Simulation summary

We ran PET-MAD-S 1.6 (machine-learned potential) on Cs2NaBiF6 (P4/mmm) and found that its Voigt–Reuss–Hill shear modulus is 21.65 GPa, its aggregate Young's modulus Y (VRH) is 54.14 GPa, its elastic stiffness coefficient c11 is 111.0 GPa, its elastic stiffness coefficient c12 is 20.99 GPa, its elastic stiffness coefficient c13 is 15.28 GPa and its elastic stiffness coefficient c33 is 39.83 GPa.

We ran SevenNet-l3i5 (machine-learned potential) on SrZrI2 (P-3m1) and found that its Voigt–Reuss–Hill shear modulus is 23.24 GPa, its aggregate Young's modulus Y (VRH) is 58.96 GPa, its elastic stiffness coefficient c11 is 68.95 GPa, its elastic stiffness coefficient c12 is 30.79 GPa, its elastic stiffness coefficient c13 is 27.40 GPa and its elastic stiffness coefficient c33 is 72.49 GPa.

We ran PET-OMat-S (machine-learned potential) on In3GaAl2N6 (P3m1) and found that its Voigt–Reuss–Hill shear modulus is 74.54 GPa, its aggregate Young's modulus Y (VRH) is 190.7 GPa, its elastic stiffness coefficient c11 is 244.1 GPa, its elastic stiffness coefficient c12 is 92.33 GPa, its elastic stiffness coefficient c13 is 83.72 GPa and its elastic stiffness coefficient c33 is 289.0 GPa.

When Sr2Mn2ZnBi3 (I4mm) is calculated with SevenNet-0 (machine-learned potential), the Voigt–Reuss–Hill shear modulus is 15.26 GPa, the aggregate Young's modulus Y (VRH) is 39.88 GPa, the elastic stiffness coefficient c11 is 57.35 GPa, the elastic stiffness coefficient c12 is 28.60 GPa, the elastic stiffness coefficient c13 is 22.61 GPa and the elastic stiffness coefficient c33 is 49.54 GPa.

We ran MEAM (force field) on fcc Ni and found that its Voigt–Reuss–Hill shear modulus is 85.06 GPa, its aggregate Young's modulus Y (VRH) is 221.5 GPa, its elastic stiffness coefficient c11 is 262.2 GPa, its elastic stiffness coefficient c12 is 148.2 GPa, its elastic stiffness coefficient c44 is 111.3 GPa and its Voigt-Reuss-Hill Poisson ratio ν_VRH is 0.302. Experiment gives it a shear modulus of 79 GPa (fcc, polycrystal), a Young's modulus of 207 GPa (fcc, average), a C11 of 245 GPa (fcc), a C12 of 154.9 GPa (fcc, 298 K), a C44 of 125 GPa (fcc) and a Poisson's ratio of 0.3 (annealed).

We ran PET-OMat-S (machine-learned potential) on LiAuB2C2 (P-3m1) and found that its Voigt–Reuss–Hill shear modulus is 43.20 GPa, its aggregate Young's modulus Y (VRH) is 111.9 GPa, its elastic stiffness coefficient c11 is 421.8 GPa, its elastic stiffness coefficient c12 is 186.5 GPa, its elastic stiffness coefficient c13 is 8.70 GPa and its elastic stiffness coefficient c33 is 41.92 GPa.

We ran PBEsol on Cd3SSe2 (I-4m2) and found that its Voigt–Reuss–Hill shear modulus is 15.98 GPa, its aggregate Young's modulus Y (VRH) is 43.74 GPa, its elastic stiffness coefficient c11 is 82.45 GPa, its elastic stiffness coefficient c12 is 34.88 GPa and its elastic stiffness coefficient c13 is 49.33 GPa.

When tetragonal HfO2 is calculated with LDA, the Voigt–Reuss–Hill shear modulus is 93.39 GPa, the aggregate Young's modulus Y (VRH) is 246.4 GPa, the elastic stiffness coefficient c11 is 431.3 GPa, the elastic stiffness coefficient c12 is 258.3 GPa and the elastic stiffness coefficient c13 is 81.88 GPa. As measured, HfO2 (P21/c) has a shear modulus of 109.2 GPa (powder, sonic resonance at room temperature). As measured, HfO2 (phase not stated) has a Young's modulus of 220 GPa.

We ran PET-OMAD-S (machine-learned potential) on Be (P63/mmc) and found that its Voigt–Reuss–Hill shear modulus is 133.7 GPa, its aggregate Young's modulus Y (VRH) is 292.1 GPa, its elastic stiffness coefficient c11 is 280.2 GPa, its elastic stiffness coefficient c12 is 39.35 GPa, its elastic stiffness coefficient c13 is 32.04 GPa and its elastic stiffness coefficient c33 is 308.3 GPa. As measured, it has a shear modulus of 145 GPa (298 K), a Young's modulus of 300 GPa (hcp, 293 K), a C11 of 292 GPa (hcp, 298 K), a C12 of 26.7 GPa (hcp, single crystal), a C13 of 14 GPa (single crystal, 298 K, adiabatic) and a C33 of 336.4 GPa (hcp, single crystal).

When ordered Ta0.5Nb0.5C (C2/m) is calculated with MACE-MPA-0 (machine-learned potential), the Voigt–Reuss–Hill shear modulus is 199.4 GPa, the aggregate Young's modulus Y (VRH) is 504.9 GPa, the Voigt-Reuss-Hill Poisson ratio ν_VRH is 0.266, the polycrystalline longitudinal elastic wave velocity vl is 7.564 km/s, the vt (polycrystal) is 4.272 km/s and the Debye temperature from elastic wave velocities is 630.1 K.

When CuAu-ordered GaP0.5As0.5 (P-4m2) is calculated with GFN1-xTB (tight binding), the Voigt–Reuss–Hill shear modulus is 32.23 GPa, the aggregate Young's modulus Y (VRH) is 82.57 GPa, the elastic stiffness coefficient c11 is 112.0 GPa, the elastic stiffness coefficient c12 is 31.28 GPa, the elastic stiffness coefficient c13 is 46.18 GPa and the elastic stiffness coefficient c33 is 94.39 GPa.

When Cr4ZnSnC2 (P-6m2) is calculated with SevenNet-l3i5 (machine-learned potential), the Voigt–Reuss–Hill shear modulus is 53.27 GPa, the aggregate Young's modulus Y (VRH) is 143.5 GPa, the elastic stiffness coefficient c11 is 249.2 GPa, the elastic stiffness coefficient c12 is 122.5 GPa, the elastic stiffness coefficient c13 is 106.2 GPa and the elastic stiffness coefficient c33 is 237.6 GPa.

We ran SevenNet-l3i5 (machine-learned potential) on CoCuAg2 (P4/mmm) and found that its Voigt–Reuss–Hill shear modulus is 44.41 GPa, its aggregate Young's modulus Y (VRH) is 120.6 GPa, its elastic stiffness coefficient c11 is 234.5 GPa, its elastic stiffness coefficient c12 is 63.30 GPa, its elastic stiffness coefficient c13 is 120.2 GPa and its elastic stiffness coefficient c33 is 195.0 GPa.

When TiO2 (P3121) is calculated with rigid-ion Morse (force field), the Voigt–Reuss–Hill shear modulus is 17.76 GPa, the aggregate Young's modulus Y (VRH) is 49.97 GPa, the elastic stiffness coefficient c11 is 119.1 GPa, the elastic stiffness coefficient c12 is 63.96 GPa, the elastic stiffness coefficient c13 is 80.16 GPa and the elastic stiffness coefficient c33 is 120.1 GPa. Measurements on TiO2 (phase not stated) find a shear modulus of 113 GPa (polycrystal, 298 K). Measurements on TiO2 (tetragonal) find a Young's modulus of 280 GPa.

When CoNiSi2As2 (R3m) is calculated with PET-OMat-S (machine-learned potential) (remark: doubtful: it relaxed to a cell whose proportions differ from the given one's by over 8%), the Voigt–Reuss–Hill shear modulus is 13.53 GPa, the aggregate Young's modulus Y (VRH) is 39.28 GPa, the elastic stiffness coefficient c11 is 150.6 GPa, the elastic stiffness coefficient c12 is 122.5 GPa, the elastic stiffness coefficient c13 is 128.7 GPa and the elastic stiffness coefficient c33 is 146.8 GPa.

When diamond (C) is calculated with GFN1-xTB (tight binding), the Voigt–Reuss–Hill shear modulus is 508.3 GPa, the aggregate Young's modulus Y (VRH) is 1156 GPa, the elastic stiffness coefficient c11 is 1068 GPa, the elastic stiffness coefficient c12 is 261.2 GPa and the elastic stiffness coefficient c44 is 593.3 GPa. Experiment gives it a shear modulus of 533.4 GPa (diamond), a Young's modulus of 1000 GPa (diamond, type IIa), a C11 of 1076.4 GPa (cubic, 298 K), a C12 of 125 GPa (diamond, 300 K) and a C44 of 578 GPa (diamond, single crystal, 298 K).